{"formula": "zinc germanium dinitride (ZnGeN2)", "sg": "P2_1/c", "case": "+1% axial strain in the [100] direction", "xc": "DFT (LDA)", "volume [Å^3/atom]": 12, "experiment": "unstrained ZnGeN2 (Pna21): volume = 11.40 Å³/atom (diffraction)"}
{"formula": "3C-gallium monophosphide", "xc": "PET-OMAD-S (machine-learned potential)", "formation energy [eV per atom]": -0.4, "experiment": "formation enthalpy = -24.8 kcal/mol (sphalerite, 298 K, from cell with red phosphorus, emf)"}